Computed values

compound  symmetry  case  theory  remark  result  experimental value
CdZn₃S₂Te₂  R3m, #160  -  Stillinger-Weber (force field)  -  bulk modulus 86 GPa  -
HfZr3O8  I-42m  -  r²SCAN  -  mean lattice thermal conductivity at 300 K 3.574 W/(m K); lattice thermal conductivity across the c axis at 300 K 3.852 W/(m K); lattice thermal conductivity along the c axis at 300 K 3.018 W/(m K); mean lattice thermal conductivity at 300 K with a single isotope of each element 3.580 W/(m K)  -
scheelite-type BaMoO₄  -  under uniaxial strain of +1.6% in the [100] direction  GGA-PBEsol  -  lowest optical phonon at the zone centre (negative if imaginary) 75.59 cm⁻¹; mean electronic relative permittivity 3.661; long-wavelength refractive index (mean over directions) 1.913  -
CsBiTe₂  R3m, #160  -  r²SCAN  -  calculated band gap 1.33 eV  -
α-Sr₂VO₄  I4/mmm, #139  (100) biaxial strain, ε = +0.8%  GGA-PBEsol  -  density of states within about 0.2 eV of the Fermi level 0.323 states/eV per atom; spin polarisation near the Fermi level 82.61 %; largest spin moment on one atom 0.632 μB; energy relative to the unstrained cell 1.470 meV/atom; mean in-plane stress, positive in tension 2.279 GPa  -
bixbyite Ga₂O₃  -  at 1.5 GPa  r²SCAN  -  volume 9.9 Å³ per atom  Ga2O3 (C2/m) at ambient pressure: volume = 10.44 Å³/atom (273 K, diffraction)
La₃SnO  Pm3̄m, #221  (001) biaxial strain, ε = +1.6%  OFR2  -  volume 25.6 Å³ per atom  -
Fe₆SnSi  P4/mmm, #123  -  SOGGA11  -  volume 12.9 Å³ per atom  -
NiGaSn  F-43m  -  PET-OMAD-S (machine-learned potential)  -  longitudinal speed of sound in a polycrystal 4.420 km/s; transverse speed of sound in a polycrystal 2.279 km/s; elastic Debye temperature 295.5 K  -
Hf₄Nb₄InGa  Cmmm, #65  -  mBEEF  doubtful: it includes the strain energy of another functional's geometry  energy of formation -0.18 eV per atom  -
Y₂TiRh₃  P4/mmm, #123  -  r²SCAN  -  volume 18.1 Å³ per atom  -
HfCuNi  I4mm, #107  keeping the HfPdNi lattice  r²SCAN  -  resistivity from phonons at 300 K (in the basal plane) 18.72 μΩ cm; resistivity from phonons at 300 K (along c) 21.89 μΩ cm; electron-phonon coupling constant λ 0.298; electrons' mean free path at 300 K 8.698 nm  -